Computed values

PbSi3 (C2/m, no. 12) / DFT-LDA / density of states N(E) averaged over approximately EF ± 0.2 eV: 0.065 states/eV per atom
Sb3O4I (P4/mmm) / OFR2 / volume: 17.3 Å³/atom
strontium orthogermanate (I4/mmm, no. 139), +2% equibiaxial strain in (001) / rigid-ion Morse (force field) / E(ε) − E(0): 6.152 meV/atom / mean in-plane stress σ∥ (positive = tensile): 3.575 GPa
BaSr2Y4O9 (R3, no. 146) / GAM / conduction-band effective mass: 0.46 m0
dimagnesium tricarbide (C2/m, no. 12) / HSE06 hybrid DFT (remark: without LO-TO splitting) / top zone-centre optical mode: 1745 cm^-1
Zr8Pt2AgAu (I4/mmm), -1.6% biaxial strain in the (100) plane / r2SCAN meta-GGA / volume: 20.3 Å³/atom
CaFe2Si2 (I4/mmm, no. 139), uniaxially strained by +2% along [100] / r2SCAN meta-GGA / c lattice constant: 10.49 Å / ρ: 4.399 g/cm³ / average nearest-neighbor distance: 2.488 Å / shortest Fe–neighbor distance in the first coordination shell: 2.359 Å / longest Fe–neighbour distance in the first coordination sphere: 2.391 Å / mean transverse strain ε_trans: -0.676 %; vs expt.: unstrained CaFe2Si2 (I4/mmm): c = 10.185 Å (powder X-ray diffraction)
RaTiO3 (Pm-3m, no. 221) / DFT (PBEsol) / Poisson's ratio νH in the Hill approximation: 0.236 / polycrystalline longitudinal sound velocity: 6.280 km/s / transverse elastic wave velocity in the polycrystal: 3.692 km/s / elastic-constant Debye temperature TD: 517.8 K
HfTaGaC (P-3m1, no. 164), +1% equibiaxial strain in (11-20) / PET-MAD-S 1.6 (machine-learned potential) (remark: without LO-TO splitting) / top zone-centre optical mode: 601 cm^-1
TiNi2Sn (Fm-3m) / optB88-vdW / E_form: -0.44 eV per atom; vs expt.: formation enthalpy = -187 kJ/mol (298 K, direct reaction calorimetry)
chalcopyrite ZnGeSb2, -1.5% equibiaxial strain in (001) / r2SCAN meta-GGA / E(ε) − E(0): 3.558 meV/atom / mean in-plane stress σ∥ (positive = tensile): -1.361 GPa
In2Al3N5 (R-3m), at 7.5 GPa / r2SCAN meta-GGA / computed band gap: 3.16 eV
Nb7Au (P4/mmm), at 4 GPa / optPBE-vdW / volume: 17.7 Å³/atom
ZrRu3Si2 (P6/mmm) / r2SCAN meta-GGA / bulk modulus B: 224 GPa
NiGaP (F-43m, no. 216), in the NiAlP lattice / MS2 / magnetic moment per atom: 0.00 μ_B/atom
CsBiSeS (Cm, no. 8) / PET-OMAD-S (machine-learned potential) / transverse elastic wave velocity in the polycrystal: 1.708 km/s / elastic-constant Debye temperature TD: 179.7 K
orthorhombic zinc silicon nitride, -0.5% equibiaxial strain in (001) / TASK / computed lowest direct band-gap energy E_dir: 4.999 eV
NiRhF6 (R-3, no. 148), ε_biax = +2.4% in the (0001) plane, all other strains zero / DFT (PBEsol) / lowest zone-center optical phonon frequency (negative if imaginary): 121.0 cm^-1
CaPtAl3 (I4mm) / HSE06 hybrid DFT / volume: 19.7 Å³/atom
graphite (carbon) (P6_3/mmc, no. 194) / BEEF-vdW (remark: doubtful: it relaxed to a cell whose proportions differ from the given one's by over 8%; without LO-TO splitting) / top zone-centre optical mode: 1568 cm^-1; vs expt.: highest zone-centre phonon = 1588 cm⁻¹ (graphite, E2u intralayer mode, IR active, infrared reflectance)
NbSn2PtS8 (P2/m, no. 10) / rVV10 (remark: without LO-TO splitting) / top zone-centre optical mode: 318 cm^-1
SnPtO4 (Cmmm, no. 65) / mBEEF / volume: 11.5 Å³/atom
TaRhP (P-62m, no. 189) / DFT (PBEsol) / lowest zone-center optical phonon frequency (negative if imaginary): 108.1 cm^-1
NaCaAsO4 (I-4) / PET-OMat-S+D3(BJ) (machine-learned potential) (remark: without LO-TO splitting) / top zone-centre optical mode: 787 cm^-1
CaTl2Br4 (C2/m, no. 12) / r2SCAN meta-GGA (remark: doubtful: the cells may differ in a second way, such as a distortion that only some of them made, so their differences needn't come from the stated change) / static εr: 12.6
MgCdSe2 (P-4m2, no. 115), -1.5% equibiaxial strain in (100) / r2SCAN meta-GGA / E(ε) − E(0): 2.977 meV/atom / mean in-plane stress σ∥ (positive = tensile): -1.147 GPa
Nb4C3N (Cmmm), on the lattice of Hf4C3N / r2SCAN meta-GGA / computed band gap: 0.00 eV
iridium dinitride (P2_1/c, no. 14), uniaxially strained by +1.2% along [010] / r2SCAN meta-GGA / lowest zone-center optical phonon frequency (negative if imaginary): 174.5 cm^-1
Lu2Mn3Fe (R-3m) / HSE06 hybrid DFT (remark: doubtful) / E_form: 0.10 eV per atom
InCl2Br (C2/m, no. 12), applied [010]–[001] shear of +1.5% / r²SCAN+D3(BJ) / lowest zone-center optical phonon frequency (negative if imaginary): 56.57 cm^-1
NaGeSb (P6_3mc, no. 186), -1% equibiaxial strain in (0001) / HSE06 hybrid DFT / volume: 27.6 Å³/atom
MgCd7SSe7 (P3m1, no. 156), -1.5% equibiaxial strain in (0001) / r2SCAN meta-GGA / computed band gap: 1.20 eV